First-principles data

Within TASK, PbNa₂I₄ (space group Cmmm, No. 65) (-1.2% biaxial strain parallel to (001)) is found to have a computed smallest direct gap of 4.308 eV.
Pb₃Cd₂S₃Se₂ (space group Imm2, No. 44) (constrained to the Cd₂Hg₃S₃Se₂ lattice) was studied in GW (G0W0@r²SCAN), where its computed smallest direct gap equals 0.879 eV.
BaPdTe (space group F-43m) was studied in GW (G0W0@r²SCAN), where its computed smallest direct gap equals 1.131 eV.
Sr2Ge4Sb3As (space group Cm) was studied in N12-SX, where its computed smallest direct gap equals 0.248 eV.
Within DD-RSH-CAM, ZnHgS₂ (space group Cm, No. 8) is found to have a computed smallest direct gap of 1.926 eV.
Within HSE06, GaAlAsSb (space group Pmm2) (-1.6% biaxial strain in the (001) plane) is found to have a computed smallest direct gap of 1.038 eV.
Within HSE06, BeMg3Se4 (space group I-42m) is found to have a computed smallest direct gap of 3.736 eV.
Within r²SCAN+D3(BJ), K2ThBr6 (space group P-31m) is found to have a computed smallest direct gap of 4.513 eV.
Within MS2, HgMgSe2 (space group Pmc21) (+2.4% biaxial strain in the (001) plane) is found to have a computed smallest direct gap of 0.989 eV.
Within r2SCAN, SnSi₇ (space group I-42m, No. 121) (-2% biaxial strain parallel to (001)) is found to have a computed smallest direct gap of 0.879 eV.
Within LDA+SOC, PdNa₂H₄ (space group I4/mmm, No. 139) is found to have a computed smallest direct gap of 2.029 eV.
BaPbF6 (space group R-3m) (on the lattice of BaSnF6) was studied in r2SCAN, where its computed smallest direct gap equals 3.965 eV.
Within M06-SX, Na₂FrAsSe₄ (space group I-42m, No. 121) (constrained to the FrNa₂AsS₄ lattice) is found to have a computed smallest direct gap of 2.538 eV.
Nb₂CaO₆ (space group C2/m, No. 12) (+0.5% biaxial strain parallel to (001)) was studied in r2SCAN, where its computed smallest direct gap equals 4.165 eV.
Within B1WC, ZrTl₃Y₃Te₈ (space group R-3m, No. 166) is found to have a computed smallest direct gap of 0.873 eV.
Within CAM-B3LYP, zinc-blende BeTe (-2.25% [110] uniaxial strain, lateral dimensions fixed) is found to have a computed smallest direct gap of 7.048 eV, an energy relative to the unstrained cell of 5.699 meV/atom and a uniaxial stress, positive in tension of -3.244 GPa. Experiment gives unstrained BeTe (zinc blende, F-43m) a smallest direct gap of 4.1 eV (300 K, optical reflection).
3R-WSe2 (space group R3m) was studied in RS-DDH, where its computed smallest direct gap equals 2.005 eV. Experiment gives WSe2 (2H, P63/mmc) a smallest direct gap of 1.71 eV (77 K, A exciton transition energy, exciton binding not added).
Within r²SCAN0, MgHgS2 (space group C2/m) (on the lattice of MgHgSe2) is found to have a computed smallest direct gap of 3.728 eV.
Within HSE06, SnHfO₄ (space group P2₁/m, No. 11) is found to have a computed smallest direct gap of 4.745 eV.
Cd₄Mg₂Te₂SSe₃ (space group Cm, No. 8) (constrained to the Mg₂Ge₄Te₂SSe₃ lattice) was studied in r2SCAN (remark: doubtful: the gap is so narrow that the bands may be crossed or inverted), where its computed smallest direct gap equals 0.382 eV.
Within HSE06, CaSiO₃ (space group P2₁2₁2₁, No. 19) is found to have a computed smallest direct gap of 6.763 eV.
Within HSE06, HfBa₂S₄ (space group I4/mmm, No. 139) is found to have a computed smallest direct gap of 1.415 eV.
Zn₂HgMgS₄ (space group P-4m2, No. 115) was studied in HISS, where its computed smallest direct gap equals 2.892 eV, its hole mass (harmonic mean over directions) equals 0.522 m_e, its shear modulus (Hill average) equals 27.20 GPa, its Young's modulus (Hill average) equals 72.48 GPa, its elastic constant C11 equals 116.5 GPa and its elastic constant C12 equals 37.35 GPa.
AgCuMgSnTe4 (space group I-4) (-1% uniaxial strain along [001]) was studied in evGW0@r²SCAN, where its computed smallest direct gap equals 0.661 eV.
Ba₂HFI₂ (space group P-4m2, No. 115) (+1.6% [110] uniaxial strain, lateral dimensions fixed) was studied in LDA, where its computed smallest direct gap equals 3.385 eV.
NbBiO₄ (space group C2/c, No. 15) (+2% biaxial strain parallel to (001)) was studied in LDA, where its computed smallest direct gap equals 2.818 eV. As measured, unstrained NbBiO4 (P-1) has a band gap of 3.36 eV (powder, diffuse reflectance).
Within rMGGAC, Al₂O₃ (space group Cmc2₁, No. 36) (+2% biaxial strain parallel to (001)) is found to have a computed smallest direct gap of 5.186 eV. Experiment gives unstrained Al2O3 (α (sapphire), R-3c) a band gap of 8.8 eV.
Within r²SCANh, PdSiS₃ (space group C2/m, No. 12) is found to have a computed smallest direct gap of 2.397 eV.
Within mBEEF, In₂MgTe₄ (space group I4/m, No. 87) is found to have a computed smallest direct gap of 1.489 eV.
Sr2CaGaN3 (space group P4/mmm) was studied in r²SCANh, where its computed smallest direct gap equals 0.431 eV.
AgRbBr₂ (space group R-3m, No. 166) was studied in HSE06, where its computed smallest direct gap equals 3.660 eV.
Within HSE06, V₂Mg₂O₇ (space group P-1, No. 2) (-2% biaxial strain parallel to (010)) is found to have a computed smallest direct gap of 4.318 eV.